Q: What does r2SCAN+rVV10 give for orthorhombic Nb4SbS8 [Pmma]?
A: The ρ is 4.69 g/cm3, the cohesion energy is 5.35 eV/atom and the total density of states (TDOS) at E_F is 0.251 per eV per atom.

Q: What does r2SCAN+rVV10 give for ZnCO3·5H2O [P-1]?
A: The bulk elastic modulus is 41 GPa.

Task: estimate the DFT-PBEsol result for hexagonal Ti4Cr2AlC5 (titanium chromium aluminum carbide) [P6_3/mmc].
Answer: bulk elastic modulus 220 GPa

Task: estimate the r2SCAN+rVV10 result for hexagonal MgZrSe3 (magnesium zirconium selenide) [P6_3/mmc].
Answer: magnetization M 0.00 μB/atom

Q: What does DFT-HSE06 give for trigonal manganese disulphide (MnS2) [P-3m1]?
A: The calculated energy gap is 0.82 eV.
As measured, MnS2 (Pa-3) has a band gap of 2.0 eV (approximate value quoted from Zhou et al.).

Q: What does r2SCAN+rVV10 give for orthorhombic NaCaBiSnTe4 [Pmmm]?
A: The magnetization M is 0.00 μB/atom.

Q: What does r2SCAN+rVV10 give for tetragonal HfSiF8 [P-4]?
A: The volume is 14.9 Å3/atom.

Q: What does r2SCAN+rVV10 give for rhombohedral Y2GaP3 (yttrium gallium phosphide) [R3m]?
A: The calculated minimum vertical gap between the valence and conduction bands is 0.71 eV.

Task: estimate the DFT-PBEsol result for ZrTiMn4 [F-43m].
Answer: calculated energy gap 0.00 eV

Q: What does DFT-r2SCAN give for trigonal Mn5NiSi6 (manganese nickel silicide) [P3]?
A: The bulk elastic modulus is 191 GPa.

Task: estimate the DFT-r2SCAN result for orthorhombic Ti6CrFe5N2 (titanium chromium iron nitride) [Imma].
Answer: calculated energy gap 0.00 eV

Q: What does r2SCAN+U give for orthorhombic MgCd2FeSn2O8 [P222_1]?
A: The magnetization M is 0.00 μB/atom.

Q: What does DFT-r2SCAN give for hexagonal Co2BeGe (cobalt beryllium germanide) [P-6m2]?
A: The bulk elastic modulus is 163 GPa.

Q: What does r2SCAN+rVV10 give for monoclinic ScTaO3S [C2/m]?
A: The magnetization M is 0.00 μB/atom.

Task: estimate the DFT-HSE06 result for orthorhombic sodium nickel orthophosphate (NaNiPO4) [Fdd2].
Answer: calculated energy gap 4.74 eV

Q: What does DFT-r2SCAN give for rhombohedral intermetallic YVCo3 [R-3m] (remark: the magnetic order is undecided)?
A: The magnetization M is 0.44 μB/atom.

Q: What does DFT-r2SCAN give for Cu2ZrTiO6 [C2/c]?
A: The ρ is 5.35 g/cm3 and the cohesion energy is 5.84 eV/atom.

Q: What does DFT-r2SCAN give for orthorhombic intermetallic Y4AgGa3 [Amm2]?
A: The maximum atomic magnetic moment μ_max is 0.10 μ_B, the volume magnetization μ_0M is 0.05 T, the absolute DOS spin polarization at E_F is 18 % and the FM stabilisation energy against the most favourable competing order is 4 meV per magnetic atom.

Task: estimate the DFT-r2SCAN result for orthorhombic TiTa7Fe4Ir6Sn8 [Pmm2].
Answer: maximum atomic magnetic moment μ_max 2.27 μ_B, volume magnetization μ_0M 0.00 T, absolute DOS spin polarization at E_F 18 % and FM stabilisation energy against the most favourable competing order -96 meV per magnetic atom

Q: What does DFT-HSE06 give for rhombohedral MgZnSe2 (magnesium zinc selenide) [R3m]?
A: The calculated energy gap is 2.68 eV.

Task: estimate the DFT-r2SCAN result for monoclinic Sr3La2As4 (strontium lanthanum arsenide) [P2_1].
Answer: magnetization M 0.00 μB/atom

Task: estimate the DFT-r2SCAN result for hexagonal CuBS2 [P6_3/m].
Answer: volume 19.6 Å3/atom

Q: What does DFT-PBEsol give for Ti2Co3RhIn2 [P4/nmm]?
A: The shear modulus of elasticity is 75 GPa and the elastic modulus (E) is 197 GPa.

Task: estimate the DFT-r2SCAN result for YMgFe2 [Pmma].
Answer: E_f 0.00 eV/atom